Benchmark for Sn2(PO4)Cl (Ama2)

Volume: calculated: r2SCAN+rVV10 17.31 Å³/atom; r2SCAN meta-GGA 17.86 Å³/atom; PET-OMAD-S (machine-learned potential) 17.28 Å³/atom; DFT (PBEsol) 17.27 Å³/atom | expt.: 17.37 Å³/atom (diffraction)